DFT results

r²SCAN predicts that Mg2Nb2VO8 (space group C2/c, No. 15) has a largest local magnetic moment (spin contribution) of 2.510 Bohr magnetons. LDA gives an atomically thin sheet of Ta3VSe8 (remark: doubtful) a largest local magnetic moment (spin contribution) of 0.258 Bohr magnetons. HSE06@PBE gives Na4RuIrO6 (space group C2, No. 5) (+1.5% uniaxial strain along [100], other dimensions held) a largest local magnetic moment (spin contribution) of 1.524 Bohr magnetons. r²SCAN gives rhombohedral BiFeO3 (space group R3c) (at 5 GPa) a largest local magnetic moment (spin contribution) of 3.954 Bohr magnetons. When BiFeO3 (rhombohedrally distorted perovskite, R3c) at ambient pressure is measured, the ordered moment is 4.11 μB (single crystal, for Fe). PBE+U predicts that Cs3Co2F9 (space group P6_3/mmc, No. 194) has a largest local magnetic moment (spin contribution) of 3.230 Bohr magnetons. PBE gives EuRu2GaAs (space group I4mm) (+1.5% biaxial strain in the (001) plane, other dimensions held) a largest local magnetic moment (spin contribution) of 6.487 Bohr magnetons, a strain-induced change in total energy of 5.247 meV/atom and an avg. in-plane stress (+ = tension) of 3.229 GPa. r²SCAN gives Na4FeO3 (space group Cc, No. 9) (+2% uniaxial strain along [001], other dimensions held) a largest local magnetic moment (spin contribution) of 3.497 Bohr magnetons, a strain-induced change in total energy of 1.470 meV/atom and a uniaxial stress (+ tensile, − compressive) of 1.442 GPa. r²SCAN predicts that cobalt(II) chromite (space group F-43m, No. 216) has a largest local magnetic moment (spin contribution) of 2.888 Bohr magnetons.